DFT results

- A15 Ti3Ir (Pm-3n): HSE06 hybrid DFT enthalpy of formation -0.61 eV atom⁻¹
- AgNi$_4$Se$_8$ (F$\bar{4}$3m, no. 216), +2.4% uniaxial strain along [111]: DFT-LDA cell volume per atom 19.3 A^3/atom
- Cs2BaCd2Se4 (C2/m): PET-OMat-S (machine-learned potential) enthalpy of formation -1.18 eV atom⁻¹
- GeH3Cl (Cmc21): HSE06+D3 cell volume per atom 17.0 A^3/atom
- C$_5$Nb$_2$Ta$_2$ (Cm, no. 8): r2SCAN meta-GGA near-Fermi-level density of states (DOS, window half-width ≈ 0.2 eV) 0.360 states/eV per atom
- Al$_2$Ni$_3$PdTi$_2$ (P3m1, no. 156), -1% uniaxial strain along [1-100]: vdW-DF2 near-Fermi-level density of states (DOS, window half-width ≈ 0.2 eV) 0.746 states/eV per atom
- Mg4Zn3CdSe8 (C2), +4.5% uniaxial strain along [001]: DFT (PBEsol) cell volume per atom 25.2 A^3/atom
- Co$_5$Ta$_4$ (I4/mmm, no. 139): DFT-LDA near-Fermi-level density of states (DOS, window half-width ≈ 0.2 eV) 1.009 states/eV per atom
- Zr4ZnC2Bi (P-6m2): DFT (PBEsol) near-Fermi-level density of states (DOS, window half-width ≈ 0.2 eV) 0.588 states/eV per atom
- HfN$_8$Si$_5$ (I$\bar{4}$, no. 82): PET-OMAD-S (machine-learned potential) lowest zone-center optical phonon frequency (negative if imaginary) 80.32 cm-1
- Hg$_3$SeTe$_2$ (Cm, no. 8), Cm order: r2SCAN meta-GGA cell volume per atom 33.6 A^3/atom
- As$_2$CoO$_6$ (P$\bar{3}$1m, no. 162): optPBE-vdW bulk modulus B$_0$ 150 GPa
- Al$_2$C$_3$Ti$_5$ MAX phase, +2% biaxial strain in the (11-20) plane: HSE12 near-Fermi-level density of states (DOS, window half-width ≈ 0.2 eV) 0.214 states/eV per atom
- O$_6$Sc$_2$SnZn (R3, no. 146): DD-RSH-CAM theoretical minimum vertical band gap 5.915 eV
- Pb$_3$S$_7$Zn$_4$ (Cm, no. 8): HSE06 hybrid DFT theoretical minimum vertical band gap 1.983 eV
- BrGaS (Amm2, no. 38): TPSS conduction-band effective mass 0.32 m_e
- AgAl$_4$NiRu$_2$ (P4mm, no. 99): DFT (PBEsol) C33 203.8 GPa, C44 94.43 GPa, VRH Poisson's ratio 0.283, polycrystalline P-wave velocity 6.123 km s⁻¹, polycrystalline transverse sound velocity 3.367 km s⁻¹, Debye temperature (elastic) 468.9 K
- wurtzite HgTe: TM theoretical band gap 0.00 eV [measured: HgTe (F-43m): band gap = 0.0 eV (300 K)]
- OS$_2$Y$_2$ (P4/nmm, no. 129), on the lattice of Bi2OS2: r2SCAN meta-GGA (remark: doubtful) orientationally averaged effective hole mass (harmonic average) 1.129 m_e
- Na2PdBr6 (R-3): r2SCAN-L conduction-band effective mass 1.69 m_e
- Se$_2$Sn (P6$_3$/mmc, no. 194): rev-vdW-DF2 cell volume per atom 25.0 A^3/atom [measured: Se2Sn (P-3m1): volume = 25.64 Å³/atom (diffraction)]
- Ti5Co6Cu (Immm): rMS-RPBEl (remark: doubtful: it includes the strain energy of another functional's geometry) enthalpy of formation -0.34 eV atom⁻¹
- BrRhSe (P3m1, no. 156): RPA@r2SCAN enthalpy of formation -0.56 eV atom⁻¹
- AlC$_2$Cr$_2$Mo (P6$_3$/mmc, no. 194): r2SCAN meta-GGA near-Fermi-level density of states (DOS, window half-width ≈ 0.4 eV) 0.497 states/eV per atom, spin polarization near E$_F$ 16.42 %, G$_{Hill}$ 112.3 GPa, Young's modulus (Voigt–Reuss–Hill average) 274.0 GPa, C11 325.9 GPa, C12 100.2 GPa
- C$_8$H$_5$ClN$_4$ (P$\bar{1}$, no. 2), at 4.5 GPa: rVV10 lowest zone-center optical phonon frequency (negative if imaginary) 41.98 cm-1
- BaAu2SiS3Se (P1): r2SCAN meta-GGA (remark: doubtful: two programs disagree under PBEsol) theoretical band gap 1.32 eV
- Al$_2$PtRu (P4/mmm, no. 123): LAK near-Fermi-level density of states (DOS, window half-width ≈ 0.2 eV) 0.140 states/eV per atom
- Mn$_5$Ta$_4$V (P4/mmm, no. 123): DFT (PBEsol) lowest zone-center optical phonon frequency (negative if imaginary) 50.99 cm-1
- Al$_3$CuRu (I4mm, no. 107): SevenNet-0 (machine-learned potential) cell volume per atom 14.0 A^3/atom
- GdPdSn2 (P4/nmm): PET-OMat-S (machine-learned potential) enthalpy of formation -0.68 eV atom⁻¹
- SrRu2O6 (P-31m): DFT (PBEsol) G$_{Hill}$ 38.47 GPa, Young's modulus (Voigt–Reuss–Hill average) 102.4 GPa, C11 220.6 GPa, C12 139.1 GPa, C13 60.41 GPa, C33 90.85 GPa
- CoPS (Pca2$_1$, no. 29): mBJ conduction-band effective mass 2.49 m_e